First-principles data

MS-B86bl gives beta-USi2 in P6/mmm (+2% biaxial strain in the (10-10) plane) a volume of 17.8 Å³/atom. Experimentally, unstrained USi2 (P6/mmm) has a volume of 20.08 Å³/atom (diffraction).
r²SCAN predicts that tetragonal mercury zinc sulfide Hg₃Zn₂S₅ in I4̄m2, #119 has a volume of 23.3 Å³/atom.
WC gives monoclinic Ru₂Al₃Ga intermetallic in C2, #5 a volume of 13.9 Å³/atom.
GGA-PBEsol predicts that In3NAs2 in P3m1 (at 3 GPa) has a volume of 22.6 Å³/atom.